Computed values

Calculations on a neutral In vacancy (site 2 of 4) in In4P3Sb (P1) (32-atom cell) with r²SCAN yield an average outward displacement of the defect's nearest neighbors of -0.669 Å and a maximum change in position of a host atom of 2.399 Å. With AM05, we obtain for iridium on the aluminum site (Ir_Al) (4-fold site) in rhombohedral Al₄C₃ (No. 166) (1 out of 36) (remark: doubtful: it includes the strain energy of another functional's geometry) a substitution energy E_sub of 3.84 eV. With BLYP, we obtain for the (112̄0) surface of AlIn₄N₂As₃ (No. 160) (film thickness 7.8 Å) (remark: doubtful: it includes the strain energy of another functional's geometry) a γ_surf of 0.21 J m-2. With r2SCAN+D3(BJ), we obtain for a nanosheet of MoWSSe₃ (No. 11) (1L) an energy of cleavage of 0.44 J m-2. Calculations on ordered ZnS₀.₅Se₀.₅ (No. 122) with MACE-MPA-0 (machine-learned potential) yield a c44 of 41.42 GPa, a Voigt-Reuss-Hill Poisson ratio ν_VRH of 0.302, an isotropic aggregate V_P of 4.704 km s⁻¹, a polycrystalline shear wave velocity of 2.507 km s⁻¹ and a θ_D^el of 297.9 K. Calculations on a neutral tellurium self-interstitial (Teᵢ) in Hg₆MgTe₇ (No. 8) (periodic cell with 42 atoms) with HSEsol yield a computed maximum gap around the Fermi energy of 0.216 eV and a computed E_gap (HOMO-LUMO) of 0.216 eV. With r²SCAN, we obtain for Ga₂AuZnMgSr (No. 12) a ΔH_f of -0.50 eV per atom. Calculations on the (101) surface of VMo4Si3 (I4/mcm) (8.6 Å film) with SevenNet-l3i5 (machine-learned potential) yield a γ_surf of 2.27 J m-2. With HSE06, we obtain for the (100) surface of SnCrO₄ (No. 119) (film thickness 7.6 Å) (remark: doubtful: it includes the strain energy of another functional's geometry) a γ_surf of 0.71 J m-2. With BEEF-vdW, we obtain for a (100) surface slab of SnPd₂Pt₂ (film thickness ca. 9 Å, Miller indices {100} in the underlying tetragonal lattice, Ni substitution at the outermost Pd positions) a magnetic moment of 0.10 μ_B/atom. Calculations on SrLa3LiMg (I4/mmm) with PBEsol yield a volume of 33.5 Å³/atom. With vdW-DF2, we obtain for tantalum on the tungsten site (Ta_W) (site 2 of 2) in V₂W₂S₅Se₃ (No. 156) (1 out of 6) an electronic density of states near the Fermi level (within about 0.4 eV) of 0.325 states/eV per atom, a spin polarisation of the electronic states near the Fermi level of -28.68 %, a total spin moment m_s of the cell of 5.647 μB and a largest single-site spin moment (m_max) of 1.084 μB. With r2SCAN+rVV10, we obtain for the (100) surface of orthorhombic perovskite NbSrO₃ (film thickness 5.7 Å) (remark: doubtful) an electronic density of states near the Fermi level (within about 0.2 eV) of 0.392 states/eV per atom. With HSE06, we obtain for the (010) surface of NiMnIn₂O₆ (No. 14) (film thickness 10.6 Å) a magnetic moment of 0.50 μ_B/atom. With PET-OMat-S (machine-learned potential), we obtain for a neutral cobalt vacancy (V_Co) in Al₄CoTi (No. 38) (pure-element reservoirs, 36-atom supercell) an E_f of 1.27 eV. Calculations on Pb substituting for Ag (site 1 of 3) in Pd2Ag5 (C2/m) (1 in 20) with r²SCAN yield a lattice parameter a of 9.163 Å, a b-axis length of 4.032 Å, a length of lattice vector c of 6.413 Å, a mean dopant-site bond length (CN = 12) of 2.919 Å and a change in average atomic volume of 1.693 %. Calculations on a nanosheet of CrSCl (No. 156) (1L) with HISS yield a largest single-site spin moment (m_max) of 3.047 μB. Calculations on a neutral fluorine vacancy (V_F) in IrFr₃F₆ (No. 225) (periodic cell with 30 atoms) with HSE06 yield a computed E_gap (HOMO-LUMO) of 2.295 eV and a total spin moment m_s of the cell of 1 μB. With MACE-MPA-0 (machine-learned potential), we obtain for the (110) surface of NiAu2 (I4/mmm) (4.0 Å film) a γ_surf of 1.12 J m-2. With MS1, we obtain for neutral manganese on the germanium site (Mn_Ge) in AlMnGe (No. 62) (periodic cell with 24 atoms) (remark: doubtful: the moment doesn't fit the electron count, so bands are partly filled on this k-mesh) a computed E_gap (HOMO-LUMO) of 0.000 eV. Calculations on SnLaSbO₆ (No. 162) with HSE06 yield a computed E_gap of 3.58 eV. Calculations on a neutral palladium vacancy (V_Pd) (next to 10 Cu and 2 Pd) in Cu₅Pd₃ (No. 65) (Cu-rich environment, 32 atoms per supercell) with r2SCAN+D3(BJ) (remark: doubtful: it includes the strain energy of another functional's geometry) yield an E_f of 1.64 eV. Calculations on Zr₂I₄BrCl (No. 6) with HSE06+D3 yield a ΔE_mix vs. Amm2 ZrI₂Cl and Amm2 ZrI₂Br of 0.230 meV atom⁻¹. Calculations on the (100) surface of Al₂CuAgS₄ (No. 121) (film thickness 8.0 Å) with PBEsol yield a γ_surf of 1.22 J m-2. With r²SCAN, we obtain for WTa₂ZrC₄ (No. 160) a lattice parameter a of 3.175 Å, a length of lattice vector c of 31.09 Å, a mass density of 12.57 g/cc, a mean nearest-neighbor separation of 2.228 Å and a shortest interatomic contact of 2.189 Å. With PBEsol, we obtain for a (101̄0) surface slab of Ga₃CoZr₂ (with a thickness of about 9 Å, orientation given in the ordered crystal's own axes) a work function of 3.74 eV. Calculations on Si₄CGe₃ (No. 156) with r²SCAN yield a computed E_gap of 0.00 eV. With PET-OMAD-S (machine-learned potential), we obtain for the (010) surface of CuY₂Ge₆ (No. 38) (film thickness 8.0 Å) a γ_surf of 0.97 J m-2. Experimentally, NiSi (Pnma) has a Debye temperature of 497 K (single crystal, calorimetric, T^3 term of the low-temperature specific heat). With PBEsol, we obtain for NiSi (No. 59) a θ_D^el of 520.1 K. Calculations on a neutral nickel vacancy (V_Ni) in InNiZrSe₃ (No. 63) (pure-element reservoirs, 36-atom supercell) with HSE06 (remark: doubtful: it includes the strain energy of another functional's geometry) yield an E_f of 0.69 eV. With r²SCAN, we obtain for the (010) surface of HfPdSi2 (Pmc21) (7.0 Å film) a γ_surf of 2.56 J m-2. With PBEsol, we obtain for In substituting for Sn in Y4SnBi2 (I-42d) (1 in 4) a substitution energy E_sub of 0.82 eV.